Computed values

Q: What does PBE give for Cu [Fm-3m]?
A: The average volume per atom is 12.0 Å³ per atom.
Experimentally, it has a volume of 11.60 Å³/atom (diffraction).

Task: estimate the LDA result for wurtzite ZnO [#186].
Answer: average volume per atom 11.4 Å³ per atom
As measured, it has a volume of 11.80 Å³/atom (diffraction).

Q: What does PBE give for CuGaW₂O₈ [#3] ((001)-plane biaxial strain: -4.5%)?
A: The average volume per atom is 10.5 Å³ per atom.

Q: What does PBE+D3(BJ) give for Al₃SbAs₂ [#119]?
A: The average volume per atom is 24.8 Å³ per atom.

Q: What does MACE-MPA-0+D3(BJ) (machine-learned potential) give for Na2TaNbO6 [P4/mmm]?
A: The average volume per atom is 12.6 Å³ per atom.

Q: What does PET-OMat-S (machine-learned potential) give for AuRuC₂O₆ [#148] (remark: doubtful: it relaxed to a cell whose proportions differ from the given one's by over 8%)?
A: The average volume per atom is 11.4 Å³ per atom.

Task: estimate the rev-vdW-DF2 result for Fe2SeTe [P4mm].
Answer: average volume per atom 19.4 Å³ per atom

Task: estimate the WC result for Mg₂AgCd [#225].
Answer: average volume per atom 19.0 Å³ per atom

Task: estimate the MACE-MPA-0 (machine-learned potential) result for ferroselite (FeSe₂) (+3% uniaxial strain parallel to [001]).
Answer: average volume per atom 16.6 Å³ per atom
In experiments on unstrained FeSe2 (Pnnm), the volume is 16.61 Å³/atom (diffraction).

Q: What does MACE-MPA-0 (machine-learned potential) give for AgCu7O4 [R-3m] (remark: doubtful: it relaxed to a cell whose proportions differ from the given one's by over 8%)?
A: The average volume per atom is 13.8 Å³ per atom.

Task: estimate the PBEsol result for CoVO₄ [#65] ((010)-plane biaxial strain: +1%).
Answer: average volume per atom 9.1 Å³ per atom

Q: What does SevenNet-0 (machine-learned potential) give for MgZnPI [#156]?
A: The average volume per atom is 29.9 Å³ per atom.

Task: estimate the PBE result for WCu [#123] ((001)-plane biaxial strain: -1%).
Answer: average volume per atom 13.9 Å³ per atom

Q: What does PBEsol give for HfSnO4 [P-421m]?
A: The average volume per atom is 12.3 Å³ per atom.

Q: What does PET-MAD-S 1.6 (machine-learned potential) give for Ta₃Nb₃Ga₂ [#25]?
A: The average volume per atom is 17.3 Å³ per atom.

Q: What does PBE give for K₂ZnO₂ [#71]?
A: The average volume per atom is 18.2 Å³ per atom.

Q: What does PBEsol give for Sr2PbZrO6 [Fm-3m] (at 7.5 GPa)?
A: The average volume per atom is 13.9 Å³ per atom.

Q: What does r2SCAN give for Hf₂ZrGeO₈ [#10] ((001)-plane biaxial strain: -1.5%)?
A: The average volume per atom is 11.6 Å³ per atom.

Task: estimate the r2SCAN result for WMoO₅ [#38].
Answer: average volume per atom 13.2 Å³ per atom

Q: What does PBEsol+D3(BJ) give for SrSnO₃ [#74]?
A: The average volume per atom is 13.1 Å³ per atom.
In the lab, SrSnO3 (Pnma) shows a volume of 13.07 Å³/atom (diffraction).

Q: What does r2SCAN give for ZrTaNb₂N₄ [#156] ((0001)-plane biaxial strain: -1.2%)?
A: The average volume per atom is 10.8 Å³ per atom.

Task: estimate the r2SCAN result for VWO₅ [#38].
Answer: average volume per atom 12.5 Å³ per atom

Q: What does LDA give for YScTa2O8 [P2] (+0.5% biaxial strain in the (001) plane)?
A: The average volume per atom is 11.3 Å³ per atom.

Task: estimate the PBEsol result for Pb₂CGe [#160].
Answer: average volume per atom 24.6 Å³ per atom